Crystal & Symmetry & Case & Theory & Ionization energy [eV] & measured \\
\hline
trigonal SrZn2P2 (0001) surface & P-3m1 & top layer Zn, then P, from the bulk band edges & r2SCAN & 4.65 & SrZn2P2 (P-3m1): ionisation energy = 5 eV (powder, photoelectron yield spectroscopy) \\
Co3(BO3)2 & Pnnm & (011) surface, ending in O over CoO, from the bulk band edges & r²SCAN+U & 6.12 & - \\
rhombohedral In7Se10 (11-20) surface & R32 & top layer 2 Se, then 2 In, from the bulk band edges & r²SCAN+rVV10 & 6.31 & - \\
9R-caesium nickel fluoride (10-11) surface & - & top layer a half-occupied layer of CsF, then Cs, from the bulk band edges & HSE06 & 6.69 & - \\
FeSi-type osmium monosilicide (111) surface & - & top layer a half-occupied layer of Os, then Si, from the bulk band edges & HSE06 & 5.32 & - \\
trigonal Mg3Nb6O11 (01-11) surface & P-3m1 & top layer a half-occupied layer of Mg, then Nb4O5, from the bulk band edges & r2SCAN & 3.64 & - \\
triclinic NaLuP2S6 (101) surface & P-1 & top layer S, then S and S, from the bulk band edges & r2SCAN & 6.26 & - \\
Ag2Co3(P2O7)2 & P-1 & (001) surface, ending in O over Ag, from the bulk band edges & HSE06 & 7.05 & - \\
monoclinic CaBi2O4 (10-1) surface & C2/c & top layer O, then O and Ca2Bi2, from the bulk band edges & HSE06 & 5.63 & - \\
monoclinic zinc metaborate (010) surface & C2/c & top layer Zn, then 2 O, from the bulk band edges & HSE06 & 8.03 & - \\
tetragonal Ba2ZnGe2O7 (110) surface & P-42_1m & top layer GeO, then 2 O, from the bulk band edges & r2SCAN & 6.84 & - \\
AlVO4 & C2/m & (010) surface, ending in AlVO4 over AlVO4, from the bulk band edges & HSE06 & 8.33 & - \\
tetragonal MgCdGe2As4 (110) surface & I-4 & top layer As, then MgGe, from the bulk band edges & HSE06 & 5.23 & - \\
trigonal LaTiSbO6 (10-12) surface & P-31c & top layer 2 O, then 2 O and TiSb, from the bulk band edges & r2SCAN & 7.56 & - \\
trigonal carborundum (11-20) surface & P3m1 & top layer SiC, then SiC, from the bulk band edges & r2SCAN & 6.08 & SiC (phase not stated): ionisation energy = 6.5 eV (approximate value) \\
orthorhombic BaYAgSe3 (011) surface & Cmcm & top layer Ag, then Se, from the bulk band edges & HSE06 & 5.66 & - \\
Ca3AsN & Pm-3m & (100) surface, ending in half a plane of Ca2N over CaAs, from the bulk band edges & HSE06 & 2.44 & - \\
orthorhombic yttrium(III) fluoride (001) surface & - & top layer 2 F, then F, from the bulk band edges & r2SCAN & 8.98 & - \\
orthorhombic barium metaniobate (001) surface & C222_1 & top layer a half-occupied layer of Ba2O2, then 3 O, from the bulk band edges & HSE06 & 6.53 & - \\
monoclinic palladous sulfate (11-1) surface & C2/c & top layer O, then SO, from the bulk band edges & r2SCAN & 7.32 & - \\
monoclinic Ba2Cu(PO4)2 (20-1) surface & C2/m & top layer Ba, then O, from the bulk band edges & r2SCAN & 4.61 & - \\
monoclinic magnesium manganese(III) oxide (11-1) surface & Cm & top layer a half-occupied layer of Mg, then 2 O, from the bulk band edges & HSE06 & 5.33 & - \\
triclinic Fe11O12 (010) surface & P-1 & top layer 0.5 Fe (out of Fe4O3), then Fe3O4, Fe4O3 and O, from the bulk band edges & r²SCAN+U & 4.22 & - \\
orthorhombic ZnSnAsP (001) surface & I2_12_12_1 & top layer a half-occupied layer of As, then Sn, from the bulk band edges & r2SCAN & 5.14 & - \\
Ba3Cu2O5 & Immm & (112) surface, ending in Cu over O, from the bulk band edges & r2SCAN & 4.39 & - \\
monoclinic yttrium pentaphosphide (100) surface & P2_1/m & top layer a half-occupied layer of Y, then 3 P, from the bulk band edges & r2SCAN & 4.64 & - \\
monoclinic Si2SeS3 (40-1) surface & Cm & top layer S, then S, from the bulk band edges & HSE06 & 6.76 & - \\
monoclinic monostrontium ruthenate (20-1) surface & Cm & top layer Sr, then O, from the bulk band edges & r2SCAN & 2.49 & - \\
monoclinic YAg(CO3)2 (22-1) surface & C2/c & top layer O, then O and 2 O, from the bulk band edges & HSE06 & 7.59 & - \\
cubic Ga7AlAs8 (110) surface & F-43m & top layer Ga4As4, then Ga3AlAs4, from the bulk band edges & HSE06 & 5.37 & - \\
CsRb2SiF7 & P4/mbm & (110) surface, ending in half a plane of Cs2F2 over Rb, from the bulk band edges & r2SCAN & 5.83 & - \\
orthorhombic K2NaMnO4 (111) surface & Fddd & top layer O, then K and MnO, from the bulk band edges & r²SCAN+U & 4.84 & - \\